Crystal, Space group, Functional, Remark, Formation energy [eV per atom], experiment
lead magnesium selenide PbMgSe2, P4/mmm, PET-OMat-S (machine-learned potential), -, -0.8, -
Ca-Ga compound CaGa2, R-3m, PBEsol, -, -0.2, "CaGa2 (P63/mmc): formation enthalpy -0.402 eV per atom (give or take 0.05, at 298 K, by liquid-gallium solution calorimetry)"
vanadium gallium carbide V3GaC, Pm-3m, PET-OMat-S (machine-learned potential), -, -0.3, -
Zr4C2SbS, P-6m2, PBEsol, -, -1.2, -
zirconium bismuth antimonide ZrBi2Sb, Cmc2_1, AM05, -, -0.3, -
Cd2Zn4SeTe5, P3m1, PET-OMat-S (machine-learned potential), -, -0.5, -
copper bismuth telluride CuBiTe2, I-42d, PBEsol, -, 0.0, "CuBiTe2 (phase not stated): formation enthalpy -61.3 kJ/mol (298 K, EMF)"
cadmium beryllium telluride Cd3BeTe4, R3m, r2SCAN, -, -0.5, -
potassium sodium vanadium selenide KNa2VSe4, I-42m, PET-OMat-S+D3(BJ) (machine-learned potential), -, -0.9, -
BeLi2GeSe4, Ama2, r²SCAN-L, doubtful: it includes the strain energy of another functional's geometry, -0.7, -
ordered TiCl1.5Br1.5, Amm2, LDA, doubtful: it includes the strain energy of another functional's geometry, -1.7, -
CsGeO6I, P312, r2SCAN, doubtful: two programs disagree under PBEsol, -1.2, -
lanthanum palladium tin silicide La2Pd4Sn3Si, P-4m2, r²SCAN+SOC, -, -0.8, -
Mg2Pt9Ir, P4/mmm, r2SCAN, -, -0.4, -
L12 AgCu3, Pm-3m, PBEsol, -, 0.1, -
CdPbAs2, I-42d, r²SCAN+rVV10+SOC, -, 0.0, -
V-Zn-Ga compound VZnGa2, I-4m2, LDA, -, -0.2, -
vanadium nitride V2N, I4_1/amd, PBEsol+SOC, -, -1.0, V2N (P-31m): formation enthalpy -264.5 kJ/mol (298 K)
palladium ruthenium telluride Pd3RuTe6, Cm, MACE-MPA-0 (machine-learned potential), -, -0.2, -
Co-Cu compound Co2Cu5, R-3m, optPBE-vdW, -, 0.0, -
lanthanum antimonide LaSb, P4/mmm, SCAN+rVV10, -, -1.2, "LaSb (Fm-3m): formation enthalpy -261.1 kJ/mol, or -1.353 eV/atom (300 K, direct-reaction isoperibol calorimetry)"
Li2NbVS4, P-6m2, SevenNet-l3i5 (machine-learned potential), -, -1.2, -
lead cadmium tin telluride PbCdSnTe3, P3m1, r2SCAN, -, -0.4, -
RaMgPH, P3m1, HSE06, -, -0.8, -